DFT results

With r²SCANh, we obtain for orthorhombic cesium gadolinium cadmium selenide CsGdCdSe3 (Cmcm, #63) a spin magnetic moment of Gd of 7.02 Bohr magnetons.
Calculations on tetragonal gadolinium rhodium silicide GdRh2Si2 (I4/mmm, #139) with HSE yield a spin magnetic moment of Gd of 7.14 Bohr magnetons.
With r²SCAN+rVV10, we obtain for Gd-211 (BaGd2CuO5) a spin magnetic moment of Gd of 6.86 Bohr magnetons and a spin magnetic moment of Cu of 0.62 Bohr magnetons.
Calculations on Ba2GdNbO6 (I4/m) with r²SCAN+D4 yield a spin magnetic moment of Gd of 6.84 Bohr magnetons.
With rVV10, we obtain for Gd4GaSbS9 (Aea2) a spin magnetic moment of Gd of 6.88 Bohr magnetons.
Calculations on LiGdF4 (I41/a) with vdW-DF2 yield a spin magnetic moment of Gd of 6.84 Bohr magnetons.
Calculations on GdPd3 (Pm-3m) with revPBE+D3 yield a spin magnetic moment of Gd of 6.93 Bohr magnetons.
Calculations on Ca4GdO(BO3)3 (Cm) with revPBE yield a spin magnetic moment of Gd of 6.79 Bohr magnetons.
With r²SCANh, we obtain for K3GdF6 (P21/c) a spin magnetic moment of Gd of 6.85 Bohr magnetons.
Calculations on orthorhombic barium gadolinium zinc oxide BaGd2ZnO5 (Pnma, #62) with HSE yield a spin magnetic moment of Gd of 6.88 Bohr magnetons.
With r²SCANh, we obtain for hexagonal gadolinium silicide Gd5Si3 (P63/mcm, #193) a spin magnetic moment of Gd of 7.34 Bohr magnetons.
With LAK, we obtain for orthorhombic cesium gadolinium mercury selenide CsGdHgSe3 (Cmcm, #63) a spin magnetic moment of Gd of 7.01 Bohr magnetons.
With HSE, we obtain for orthorhombic barium gadolinium indium telluride Ba2GdInTe5 (Cmc21, #36) a spin magnetic moment of Gd of 7.04 Bohr magnetons.
Calculations on GdNi (Cmcm) with BEEF-vdW yield a spin magnetic moment of Gd of 6.98 Bohr magnetons and a spin magnetic moment of Ni of 0.04 Bohr magnetons. Experimentally, it has an ordered moment of 0.11 μB (orthorhombic CrB type, for Ni, 25 K, Ni L2).
With HSE, we obtain for cubic Laves phase GdFe2 a spin magnetic moment of Gd of 7.79 Bohr magnetons and a spin magnetic moment of Fe of 3.01 Bohr magnetons.
Calculations on hexagonal gadolinium silver germanide GdAgGe (P-62m, #189) with optB86b-vdW yield a spin magnetic moment of Gd of 6.95 Bohr magnetons.
Calculations on cubic gadolinium oxide Gd2O3 (Ia-3, #206) with PBE0 yield a spin magnetic moment of Gd of 6.88 Bohr magnetons.
With RPBE, we obtain for orthorhombic GdFeO3 a spin magnetic moment of Gd of 6.80 Bohr magnetons and a spin magnetic moment of Fe of 3.61 Bohr magnetons.
With RPBE, we obtain for GdAlO3 perovskite a spin magnetic moment of Gd of 6.81 Bohr magnetons. In experiments on GdAlO3 (Pnma), the ordered moment is 6.1 μB (for Gd, below 0.83 of the Néel temperature, neutron diffraction).
With r²SCAN+D3, we obtain for C15 GdPt2 a spin magnetic moment of Gd of 7.10 Bohr magnetons.
With r²SCANh, we obtain for gadolinium gallium garnet (Gd3Ga5O12) a spin magnetic moment of Gd of 6.90 Bohr magnetons.